Simulation summary

tetragonal LuSbTe (I4/mmm)
functional: HSE06
calculated band gap E_g: 0.00 eV

rhombohedral BaO6S2 (R3)
functional: rVV10
hole conductivity effective mass (directional harmonic mean): 1.780 mₑ
VRH shear modulus G: 4.49 GPa
polycrystalline Young's modulus (Hill): 11.11 GPa
elastic stiffness constant C11: 22.63 GPa
elastic stiffness constant C12: 16.85 GPa

orthorhombic N4NbTi3 (Pmm2)
functional: r2SCAN
average DOS within approximately ±0.2 eV of the Fermi level: 0.314 states/eV per atom
spin polarisation of the electronic states near the Fermi level: 5.89 %
highest spin moment of any atom: 0.566 μB

monoclinic Co2Fe (C2/c)
functional: SevenNet-0 (machine-learned potential)
remark: without LO-TO splitting
highest phonon wavenumber at q = 0 (without LO–TO splitting): 242 cm-1

hexagonal AsHfPZr (P6_3mc)
functional: PBEsol
elastic stiffness constant C33: 247.1 GPa
elastic stiffness constant C44: 134.8 GPa
Poisson's ratio (Hill): 0.255
polycrystalline longitudinal sound velocity: 5.503 km s⁻¹
transverse acoustic velocity v_T in polycrystalline form: 3.155 km s⁻¹
Debye temperature derived from elastic moduli: 394.1 K

tetragonal La2MgY (P4mm), +1.6% biaxial strain in the (001) plane
functional: r2SCAN
remark: without LO-TO splitting
highest phonon wavenumber at q = 0 (without LO–TO splitting): 209 cm-1

monoclinic Br8CaRa2Sr (C2/m), +1% uniaxial strain along [010]
functional: HISS
V/N: 36.3 Å^3/atom

PtCuAl4 (R-3m)
functional: PBEsol
product of resistivity and electron mean free path along the c direction: 10.36 10⁻¹⁶ Ω m²

cubic AlH6K2Li, +1.6% biaxial strain in the (001) plane
functional: r2SCAN
calculated band gap E_g: 3.02 eV

Rb2PdF5 (P4/mmm), +2.4% biaxial strain in the (100) plane, other dimensions held
functional: MS0
calculated band gap E_g: 0.00 eV

orthorhombic Al3Ir2RhRu3Ti3 (Imm2)
functional: optB88-vdW
remark: doubtful: it includes the strain energy of another functional's geometry
heat of formation: -0.97 eV/atom

zinc-blende CdS (F-43m), +0.5% biaxial strain in the (110) plane
functional: r2SCAN
total energy per atom referenced to zero strain: 0.258 meV/atom
average in-plane stress (σ_xx + σ_yy)/2 (tensile > 0): 0.448 GPa

orthorhombic AlInPSb (Pmm2), at 6 GPa
functional: r2SCAN
maximum first-shell Sb–neighbour separation r_max: 2.703 Å
ΔV/V_0: -7.811 %

La2Cu2GeAl (P-6m2)
functional: SG4
V/N: 21.9 Å^3/atom

Na3LiSn2O6 (P1)
functional: mBJ
calculated band gap E_g: 4.43 eV

hexagonal Au2GeSiZn4 (P-6m2)
functional: PBEsol
calculated band gap E_g: 0.00 eV

Ti6Nb4CoPd (I4/mmm)
functional: PBEsol
volumetric mass density: 7.208 g cm⁻³
average nearest-neighbor distance: 2.718 Å
a-axis lattice constant: 4.421 Å
unit-cell parameter c: 19.43 Å
Pd–neighbour distance averaged over the 8 closest atoms: 2.671 Å
Co–neighbour distance averaged over the 8 closest atoms: 2.671 Å

monoclinic H4Hf2SSe3 (Cm)
functional: HSE06+D3(BJ)
calculated band gap E_g: 1.23 eV

orthorhombic AlCuZn2 (Cmmm)
functional: r2SCAN
heat of formation: -0.01 eV/atom

monoclinic GeLi2Se4Th (P2/m), on the lattice of Li2ThSnSe4
functional: TPSSh
calculated band gap E_g: 1.94 eV

orthorhombic Ge2LuRu4Si2Y (Amm2)
functional: HSE06
V/N: 16.8 Å^3/atom

Mg4CoNiO6 (C2/m)
functional: MACE-MPA-0 (machine-learned potential)
V/N: 9.8 Å^3/atom

ZrRh2Cu (Fm-3m)
functional: PBEsol
elastic stiffness constant C44: 89.00 GPa
polarization-averaged intraband plasma energy: 4.051 eV
bulk resistivity × MFP, directional mean: 10.87 10⁻¹⁶ Ω m²
Poisson's ratio (Hill): 0.393

B27 BFe
functional: r²SCAN+rVV10
magnetization M: 1.01 μB per atom
experiment: saturation moment per atom 0.549 μB (powder, magnetometry)